{"formula": "ScGeBi₃Se₇", "sg": "P3m1", "case": "shear strain of +5.4% between the [0001] and [11-20] directions", "xc": "r2SCAN+rVV10", "E_strain [meV per atom]": 3.735, "shear stress τ [GPa]": 0.741}
{"formula": "aluminium nitride", "case": "+1% uniaxial deformation along [0001]", "xc": "MEAM (force field)", "remark": "without LO-TO splitting", "ω_max(Γ) [1/cm]": 800, "observed": "AlN (F-43m): highest zone-centre phonon = 646 cm⁻¹ (film, infrared spectroscopic ellipsometry)"}
{"formula": "ditantalum pentoxide", "sg": "Pmmn", "case": "-0.75% (100) biaxial strain", "xc": "SevenNet-0+D3(BJ) (machine-learned potential)", "volume per atom [A^3/atom]": 14, "observed": "unstrained Ta2O5 (Pmmm): volume = 12.73 Å³/atom (diffraction)"}
{"formula": "ordered In₀.₅Al₀.₅N", "sg": "P3m1", "case": "+1% (0001) biaxial strain", "xc": "DFT (PBEsol)", "remark": "without LO-TO splitting", "ω_max(Γ) [1/cm]": 697}
{"formula": "Sn₂HfSiO₈", "sg": "R3m", "case": "using the Sn₂GeSiO₈ cell parameters", "xc": "HSE06@PBE", "computed direct band gap [eV]": 5.014}
{"formula": "VO", "sg": "Pm-3m", "case": "on the lattice of NbO", "xc": "DFT (PBEsol)", "DOS within ~0.2 eV of EF [states/eV per atom]": 0.779, "degree of spin polarisation around EF [%]": 24.97, "largest local magnetic moment (spin contribution) [μ_B]": 0.152}
{"formula": "AgInV₂O₆", "sg": "P4/mmm", "xc": "DFT (PBEsol)", "volume per atom [A^3/atom]": 11}
{"formula": "ordered Hf₀.₅Zr₀.₅Se₂", "case": "2D slab, +3% uniaxial strain along the shortest lattice vector", "xc": "DFT (PBEsol)", "valence band maximum below the vacuum level [eV]": 5.5}
{"formula": "YInN2", "sg": "P4/nmm", "case": "+1.6% uniaxial strain along [110], other dimensions held", "xc": "DFT (PBE)", "E_strain [meV per atom]": 2.511, "uniaxial stress σ (positive in tension) [GPa]": 3.694}
{"formula": "NaAsF₄", "sg": "R-3m", "xc": "DFT (r2SCAN)", "remark": "doubtful", "electron effective mass [m₀]": 1.84}
{"formula": "copper(II) sulphide", "sg": "P4₂/mmc", "case": "+0.5% uniaxial deformation along [110]", "xc": "DFT (PBE)", "computed E_gap [eV]": 0.0}
{"formula": "Zn8S7Te", "sg": "P3m1", "xc": "DFT (PBEsol)", "remark": "doubtful: the gap is so narrow that the bands may be crossed or inverted", "computed direct band gap [eV]": 0.099}